Computed values

rhombohedral Cs<sub>2</sub>Rb<sub>2</sub>BeAsP [R3m] | GGA-PBEsol | cell volume per atom 38.2 Å³/atom
tetragonal Mg<sub>2</sub>Zn<sub>2</sub>SeTe<sub>3</sub> [P-4m2], +0.75% shear strain between [100] and [001] | HSE | ⟨d<sub>NN</sub>⟩ 2.655 Å | shortest Te–X distance (X in the first shell) 2.656 Å | longest Te bond length in the first coordination shell 2.772 Å
trigonal InAl<sub>3</sub>N<sub>2</sub>As<sub>2</sub> [P3m1], +1.2% shear strain between [1-100] and [11-20] | GGA-PBEsol | near-Fermi-level density of states (DOS, window half-width ≈ 0.2 eV) 0.087 states/eV per atom | strain energy E<sub>s</sub> 0.313 meV/atom | shear stress τ 0.443 GPa
hexagonal Ta<sub>4</sub>GaC<sub>2</sub>As [P-6m2], on the lattice of Ta4SnC2As | SCAN | near-Fermi-level density of states (DOS, window half-width ≈ 0.2 eV) 0.302 states/eV per atom
trigonal LaAl<sub>2</sub>Si<sub>2</sub> [P-3m1] | GGA-PBEsol | ab-plane electron-phonon resistivity at 300 K 13.84 μΩ cm | ρ<sub>c</sub> (phonon-limited, 300 K) 65.72 μΩ cm | λ<sub>ep</sub> 0.310 | electron MFP at 300 K 9.418 nm
orthorhombic Ba<sub>6</sub>PtAg [Amm2], on the lattice of Ca6PtAg | r2SCAN+D3(BJ) | near-Fermi-level density of states (DOS, window half-width ≈ 0.2 eV) 0.935 states/eV per atom
orthorhombic TaTi<sub>2</sub>W<sub>3</sub> [Amm2] | GGA-PBEsol | enthalpy of formation -0.04 eV atom⁻¹
orthorhombic CdZn<sub>3</sub>SeTe<sub>3</sub> [Amm2] | r2SCAN+D4 | cell volume per atom 28.3 Å³/atom
monoclinic Zr<sub>2</sub>Co<sub>2</sub>NiIr [C2/m] | GGA-PBEsol | near-Fermi-level density of states (DOS, window half-width ≈ 0.2 eV) 1.199 states/eV per atom | shear modulus (VRH average) 102.2 GPa | isotropic Young's modulus in the Voigt–Reuss–Hill (VRH) scheme 265.3 GPa | Poisson's ratio (Voigt–Reuss–Hill average) 0.298 | speed of sound (longitudinal, polycrystalline) 5.728 km s⁻¹ | speed of sound (shear waves, polycrystal) 3.070 km s⁻¹
orthorhombic CaAg<sub>2</sub>SiS<sub>4</sub> [I222] | HSE | enthalpy of formation -0.93 eV atom⁻¹
cubic spinel cadmium indate, +2.4% biaxial strain in the (111) plane, other dimensions held | HSE (remark: without LO-TO splitting) | highest phonon wavenumber at q = 0 (without LO–TO splitting) 571 cm^-1
triclinic ordered BaAs<sub>0.25</sub>P<sub>2.75</sub> [P1] | LDA (remark: doubtful: it includes the strain energy of another functional's geometry) | enthalpy of formation -0.70 eV atom⁻¹
hexagonal MoCoSi [P-62m] | HSE | theoretical energy band gap 0.00 eV
trigonal CdZn<sub>5</sub>Se<sub>6</sub> [P3m1] | PET-OMat-S+D3(BJ) (machine-learned potential) | κ<sub>l</sub>,avg (300 K) 5.233 W/m-K | κ<sub>ph</sub>(300 K) perpendicular to the c axis 5.915 W/m-K | lattice thermal conductivity parallel to c (300 K) 3.870 W/m-K | lattice thermal conductivity (κ<sub>xx</sub> + κ<sub>yy</sub> + κ<sub>zz</sub>)/3 at 300 K with one isotope per element 5.389 W/m-K; vs experiment: CdZn5Se6 (alloy, F-43m): thermal conductivity = 3.946 W/(m K) (295 K, photopyroelectric diffusivity and effusivity)
rutile tin dioxide [P4<sub>2</sub>/mnm], +2.4% biaxial strain in the (110) plane | rigid-ion Morse (force field) | strain energy E<sub>s</sub> 20.63 meV/atom | average of the two in-plane principal stresses (tension taken as positive) 10.94 GPa
trigonal Pd<sub>2</sub>CuAl<sub>3</sub> [P-3m1] | rSCAN | near-Fermi-level density of states (DOS, window half-width ≈ 0.2 eV) 0.204 states/eV per atom
rhombohedral Co<sub>2</sub>NiGe<sub>2</sub> [R3m], +0.8% uniaxial strain along [11-20] | SevenNet-l3i5 (machine-learned potential) | softest optical mode frequency at q = 0 (negative if unstable) 132.1 cm^-1
thortveitite-type lutetium pyrosilicate, at 8 GPa | PET-OMat-S (machine-learned potential) | cell volume per atom 12.1 Å³/atom; vs experiment: Lu2Si2O7 (C2/m) at ambient pressure: volume = 12.51 Å³/atom (293 K, diffraction)
tetragonal Ag<sub>3</sub>CuCl<sub>4</sub> [I-42m], +1.2% biaxial strain in the (100) plane | HSE | cell volume per atom 25.7 Å³/atom
trigonal SrSnV<sub>2</sub>O<sub>8</sub> [P-3m1], -4.5% biaxial strain in the (11-20) plane | r²SCAN | cell volume per atom 14.6 Å³/atom
Sr2STe [P4/nmm] | HSE | theoretical minimum direct energy gap 2.790 eV
rhombohedral MgGa<sub>2</sub> [R-3m] | GGA-PBEsol | ρ<sub>0λ</sub> along c 12.10 10⁻¹⁶ Ω m²
tetragonal ordered Sn<sub>0.1</sub>Ge<sub>0.3</sub>Si<sub>0.6</sub> [I-4m2], -2% uniaxial strain along [110] | r²SCAN (remark: without LO-TO splitting) | highest phonon wavenumber at q = 0 (without LO–TO splitting) 477 cm^-1
PbBr3 [C2/m] | r2SCAN+rVV10 | shortest Pb–X distance (X in the first shell) 2.980 Å | longest Pb bond length in the first coordination shell 3.211 Å